Simulation summary

With PBEsol, we obtain for Nb2HfO6 (P42/mnm) a ΔE<sub>f</sub> of -2.93 eV/atom.
Calculations on orthorhombic Al<sub>4</sub>As<sub>3</sub>Sb (Pmm2) with LDA yield a ΔE<sub>f</sub> of -0.37 eV/atom.
Calculations on orthorhombic Ba<sub>3</sub>Ti<sub>2</sub>SnO<sub>9</sub> (Cmmm) with SevenNet-0 (machine-learned potential) yield a ΔE<sub>f</sub> of -2.83 eV/atom.
With PBEsol, we obtain for trigonal Ti<sub>3</sub>W<sub>3</sub>Al<sub>2</sub>C<sub>4</sub> (P-3m1) (remark: doubtful: it includes the strain energy of another functional's geometry) a ΔE<sub>f</sub> of -0.39 eV/atom.
Calculations on HfTiSi4 (F222) with r2SCAN (remark: doubtful: it includes the strain energy of another functional's geometry) yield a ΔE<sub>f</sub> of -0.48 eV/atom.
Calculations on HgZnSeTe (P3m1) with PBEsol yield a ΔE<sub>f</sub> of -0.29 eV/atom.
Calculations on monoclinic PtPd<sub>3</sub>Si<sub>3</sub>Ge (Cc) with PET-OMat-S (machine-learned potential) yield a ΔE<sub>f</sub> of -0.52 eV/atom.
With PBEsol, we obtain for cubic ZnTe (remark: doubtful: it includes the strain energy of another functional's geometry) a ΔE<sub>f</sub> of -0.39 eV/atom. In experiments on it, the formation enthalpy is -119 kJ/mol, or -0.618 eV per atom (at 298 K).
With r2SCAN, we obtain for tetragonal NaLaHfSnO<sub>6</sub> (I-4) a ΔE<sub>f</sub> of -3.00 eV/atom.
With rev-vdW-DF2, we obtain for HfTaSe4 (P2/m) (remark: doubtful: it includes the strain energy of another functional's geometry) a ΔE<sub>f</sub> of -1.04 eV/atom.
Calculations on Ga2SbBi (R3m) with PBE yield a ΔE<sub>f</sub> of -0.07 eV/atom.
Calculations on a 2D sheet of Hf<sub>2</sub>ZrSnSe<sub>8</sub> with SevenNet-0 (machine-learned potential) yield a ΔE<sub>f</sub> of -1.11 eV/atom.
With PBEsol, we obtain for cubic Mg<sub>3</sub>ZnSe<sub>4</sub> (P-43m) a ΔE<sub>f</sub> of -1.07 eV/atom.
With SevenNet-l3i5 (machine-learned potential), we obtain for trigonal Cu<sub>2</sub>HfP<sub>2</sub> (P-3m1) a ΔE<sub>f</sub> of -0.63 eV/atom.
With rev-vdW-DF2, we obtain for Ti2NbVGe8 (C222) (remark: doubtful: it includes the strain energy of another functional's geometry) a ΔE<sub>f</sub> of -0.36 eV/atom.
Calculations on orthorhombic MoCr<sub>2</sub>Ge<sub>6</sub> (C222) with PBEsol (remark: doubtful: it includes the strain energy of another functional's geometry) yield a ΔE<sub>f</sub> of -0.05 eV/atom.
With PBE, we obtain for orthorhombic NiSi (Pnma) a ΔE<sub>f</sub> of -0.48 eV/atom. Experiment gives NiSi (Pnma) a formation enthalpy of -85.9 kJ/mol.
Calculations on tetragonal PbSn<sub>4</sub>Se<sub>5</sub> (I4/mmm) with LDA (remark: doubtful: it includes the strain energy of another functional's geometry) yield a ΔE<sub>f</sub> of -0.38 eV/atom.
Calculations on tetragonal Ga<sub>2</sub>AlPAs<sub>2</sub> (I-4m2) with PW91 (remark: doubtful: it includes the strain energy of another functional's geometry) yield a ΔE<sub>f</sub> of -0.42 eV/atom.
Calculations on tetragonal YTi<sub>2</sub>AlN<sub>4</sub> (P-42m) with PBE (remark: doubtful: it includes the strain energy of another functional's geometry) yield a ΔE<sub>f</sub> of -1.23 eV/atom.
With r2SCAN, we obtain for tetragonal MoGeSi (I4mm) (remark: doubtful: it includes the strain energy of another functional's geometry) a ΔE<sub>f</sub> of -0.26 eV/atom.
Calculations on ZrB12 (Fm-3m) with PET-MAD-S 1.6 (machine-learned potential) yield a ΔE<sub>f</sub> of -0.24 eV/atom.
With PBEsol, we obtain for tetragonal Bi<sub>2</sub>Pd (I4/mmm) (remark: doubtful: it includes the strain energy of another functional's geometry) a ΔE<sub>f</sub> of -0.21 eV/atom.
Calculations on TaW2 (Fmmm) with PBEsol yield a ΔE<sub>f</sub> of -0.07 eV/atom.